First-principles data

formula	space group	case	method	remark	result	experimental value
MgBe2N2	P-3m1	-	r²SCAN+rVV10	-	volume per atom 7.5 Å3/atom	volume = 7.70 Å³/atom (diffraction)
Y6In3O	Cmc21	-	r²SCAN	-	calculated electronic band gap 0.00 eV	-
PrZnAl (001)	C2/m	-	r²SCAN	on (001), with the saddle 1.04 eV below the gas	dissociative adsorption barrier of gas-phase CO2 (r2SCAN) 0.00 eV	-
GaAlO3 (0001)	R32	-	r²SCAN+rVV10	from the mean of two faces 0.3 eV apart	semi-local DFT electron affinity (EA) 1.84 eV; semi-local DFT ionization potential (IP) 6.83 eV	-
ZrTa3C4	I4/mmm	neutral C vacancy, C-rich	r²SCAN	-	ΔE_f 0.60 eV	-
CsAg3Se2	C2/m	-	r²SCAN+rVV10	-	formation energy per atom -0.53 eV per atom	-
ThHf2N4	Cmcm	(130) surface	r²SCAN	-	surface energy γ 1.34 J/m2	-
YAlC (150)	Cmcm	-	r²SCAN	-	surface energy γ 1.36 J/m2	-
BaPd3Si	Imma	-	r²SCAN+rVV10	-	ρ_calc 7.79 g/cm3; E_compound − E_competing phases 21 meV/atom; cohesive energy (E_coh) 4.77 eV per atom; DOS at E_F 0.42 per eV per atom	-
Li3CuF6	R-3	-	r²SCAN+U+rVV10	-	calculated minimum direct band gap 2.52 eV	-
SnGe4O9	C2	In on Sn's site	the study of a defect in HSE06 (with r²SCAN's lattice and size correction)	-	HSE06 donor charge transition level below the conduction band minimum 2.88 eV; defect acceptor ionization energy E_A − E_V calculated with HSE06 2.41 eV; min(E_T − E_V, E_C − E_T) for the deepest defect level in HSE06 2.34 eV	-
MnCo2Ga8	Cmmm	-	r²SCAN	-	volume per atom 16.2 Å3/atom	-
Sr17Cu18AuP18	C2	-	HSE06	-	ρ_calc 5.00 g/cm3; E_compound − E_competing phases 22 meV/atom	-
KCdAsO4	Pnma	-	HSE06	-	calculated minimum direct band gap 3.76 eV	-
Sc3Zn3O (111)	Fd-3m	-	r²SCAN	on the ScZn side of (111), next to Sc and Zn	final-state energy for H2 dissociation onto adjacent sites (r2SCAN) -1.97 eV	-
Cd7Si8SbAs4P12	P1	-	r²SCANh	-	calculated electronic band gap 0.00 eV	-